{"formula": "BaPtZn", "sg": "P6_3/mmc", "xc": "HSE12", "remark": "without LO-TO splitting", "highest-frequency Γ mode without LO–TO splitting [cm^-1]": 167}
{"formula": "Mo2Ru2CN", "sg": "Imm2", "xc": "DFT-LDA", "theoretical bandgap [eV]": 0.0}
{"formula": "ZnHg4Se5", "sg": "I-4", "xc": "HISS+SOC", "theoretical minimum direct band gap [eV]": 0.504, "orientationally averaged effective hole mass (harmonic average) [m₀]": 0.097}
{"formula": "BaZnAsH", "sg": "P4/nmm", "xc": "TASK", "theoretical bandgap [eV]": 1.0}
{"formula": "FeCo2Pb", "sg": "Fm-3m", "case": "at the lattice parameters of FeCo2Ge", "xc": "PBEsol+SOC", "theoretical bandgap [eV]": 0.0}
{"formula": "MgZn2S3", "sg": "P3m1", "xc": "DD-r²SCANH", "theoretical minimum direct band gap [eV]": 4.172}
{"formula": "Sn3PbTe4", "sg": "Pm-3m", "xc": "optB88-vdW", "formation energy [eV atom⁻¹]": -0.3}
{"formula": "WAlO4", "sg": "Cmmm", "case": "biaxial ε∥ = -1%, (001) plane", "xc": "GGA-PBEsol", "V/N [Å^3/atom]": 10, "lab value": "unstrained WAlO4 (C2/m): volume = 9.78 Å³/atom (diffraction)"}
{"formula": "LiBiOSe", "sg": "P4/nmm", "xc": "TASK", "remark": "doubtful", "orientationally averaged effective hole mass (harmonic average) [m₀]": 0.818}
{"formula": "RbK3S2", "sg": "P-4m2", "xc": "PET-OMAD-S (machine-learned potential)", "Voigt–Reuss–Hill shear modulus [GPa]": 9.38, "isotropic Young's modulus in the Voigt–Reuss–Hill (VRH) scheme [GPa]": 24.16, "elastic constant C11 [GPa]": 31.34, "elastic constant C12 [GPa]": 14.38, "elastic constant C13 [GPa]": 11.45, "elastic constant C33 [GPa]": 33.95}
{"formula": "PtNi3", "sg": "R-3m", "case": "+1.5% shear strain between [1-100] and [0001]", "xc": "GGA-PBEsol", "net spin moment [μB/atom]": 0.6, "lab value": "unstrained Ni0.75Pt0.25 (alloy): saturation moment per atom = 0.44 μB"}
{"formula": "Hg2Zn5S4Se3", "sg": "R3m", "xc": "r²SCAN", "remark": "doubtful: the gap is so narrow that the bands may be inverted", "orientationally averaged effective hole mass (harmonic average) [m₀]": 0.274}
{"formula": "FrRb3Se2", "sg": "P-4m2", "xc": "PET-MAD-S 1.6 (machine-learned potential)", "V/N [Å^3/atom]": 45}
{"formula": "Cd2STe", "sg": "Pmn21", "case": "at 1.5 GPa", "xc": "r²SCAN", "a [Å]": 4.357, "lattice parameter b [Å]": 8.752, "cell parameter along the c axis [Å]": 6.092, "crystal density [g/cm^3]": 5.497, "average nearest-neighbor distance ⟨dNN⟩ [Å]": 2.596}
{"formula": "ZrPdSn", "sg": "F-43m", "case": "+2% biaxial strain in the (111) plane, other dimensions held", "xc": "optB88-vdW", "strain energy Es [meV/atom]": 14.24, "average in-plane stress (tensile positive) [GPa]": 5.007}
{"formula": "TiMoCN", "sg": "P-3m1", "xc": "PET-MAD-S 1.6 (machine-learned potential)", "remark": "without LO-TO splitting", "highest-frequency Γ mode without LO–TO splitting [cm^-1]": 658}